Simulation summary

| crystal | symmetry | system | functional | remark | result | observed |
|---|---|---|---|---|---|---|
| Nb2Ru | P-3m1 | (10-10) surface, 7.8 Å film | DFT (PBEsol) | - | vacuum work function 4.1 eV | - |
| ZrMoN2 | No. 148 | substitutional Hf on the Zr site (site 2 of 2), sublattice concentration 1/12 | TM | doubtful: it includes the strain energy of another functional's geometry | energy of substitution -0.2 eV | - |
| LiLuTe2 | No. 164 | (11-20) face, thickness t = 4.2 Å | DFT (PBEsol) | - | electron affinity (EA) 4.0 eV | - |
| HfTi2NbN4 | No. 65 | substitutional B on the N site (next to 2 Hf, 2 Nb and 2 Ti), sublattice concentration 1/16 | r2SCAN+SOC | - | DOS within ~0.4 eV of EF 0.391 states/eV per atom | - |
| LaScPd6 | P4/mmm | Au substituting for Pd (next to 8 Pd and 4 Sc), 1 in 24 | SevenNet-0 (machine-learned potential) | - | energy of substitution 0.0 eV | - |
| MgZr12Al3 | No. 123 | substitutional In on the Al site (site 2 of 2), sublattice concentration 1/6 | r2SCAN meta-GGA | - | DOS within ~0.4 eV of EF 0.852 states/eV per atom | - |
| Ba2PtPd3Ga4 | C222 | Cd substituting for Pd (5-fold site), 1 in 9 | optB88-vdW | doubtful: it includes the strain energy of another functional's geometry | energy of substitution 0.9 eV | - |
| WMoS2Te2 | - | neutral W vacancy in a sheet, 36-atom cell, from the pure elements | DFT-LDA | doubtful: it includes the strain energy of another functional's geometry | formation enthalpy 4.4 eV | - |
| MgCoO3 | R-3 | (10-11) surface, 8.1 Å film | WC | - | vacuum work function 4.5 eV | - |
| GdIr2Si2 | I4/mmm | (100) surface, 4.0 Å film | PBEsol+SOC | not the ground state | total magnetic moment per atom 1.4 μB per atom | - |
| CoVO4 | No. 12 | (001) face, thickness t = 5.9 Å | PBEsol+U | doubtful: it includes the strain energy of another functional's geometry | specific surface energy 0.8 J/m^2 | - |
| Al3BNP3 | No. 8 | - | HSE06 hybrid DFT | - | heat of formation -0.5 eV per atom | - |
| β-MoGe2 | I4/mmm | (100) surface, 9.9 Å film | HSE06 hybrid DFT | - | computed band-gap energy 0.0 eV | bulk MoGe2 (phase not stated): band gap = 0 eV (metallic, no gap) |
| BaY2O2 | I4/mmm | (101) surface, 7.7 Å film | r2SCAN+rVV10 | - | DOS within ~0.2 eV of EF 0.493 states/eV per atom | - |
| FeCu8 | No. 139 | (100) face, thickness t = 7.6 Å | EV93 | not the ground state | vacuum work function 3.9 eV | - |
| pyrochlore-type indium disilicate | - | substitutional Cr on the Si site, sublattice concentration 1/8 | r2SCAN meta-GGA | doubtful | energy of substitution 2.6 eV | - |
| CdZn3S4 | No. 160 | (11-20) face, thickness t = 5.8 Å | HISS | - | computed band-gap energy 3.8 eV | Cd0.25Zn0.75S (alloy, P63mc): band gap = 3.2 eV (film, optical absorption) |
| stibnite antimony sulfide | - | 2D form, 2-layer slab | r2SCAN+D3(BJ) | - | ionization energy 5.6 eV | - |
| B19 TiPd | - | (100) face, thickness t = 11.3 Å | r2SCAN meta-GGA | - | vacuum work function 4.1 eV | - |
| PtAgCu6 | No. 123 | neutral Cu-site vacancy (next to 4 Ag and 8 Cu), periodic cell with 32 atoms | r2SCAN meta-GGA | - | DOS within ~0.4 eV of EF 0.280 states/eV per atom | - |
| CaCu2Al | - | slab model of the (11-20) surface, thickness: approx. 10 Å | r2SCAN meta-GGA | - | vacuum work function 3.9 eV | - |
| Rb2KTcO4 | No. 82 | (100) face, thickness t = 12.7 Å | HSE06 hybrid DFT | - | computed band-gap energy 1.8 eV | - |
| Ba2CrNbO6 | No. 225 | neutral O-site vacancy, periodic cell with 40 atoms | HSEsol | not the ground state; doubtful | computed largest Eg near the Fermi energy 0.759 eV | - |
| Mg4Hg6Te5S3Se2 | No. 5 | - | HSE06 hybrid DFT | - | computed band-gap energy 0.8 eV | - |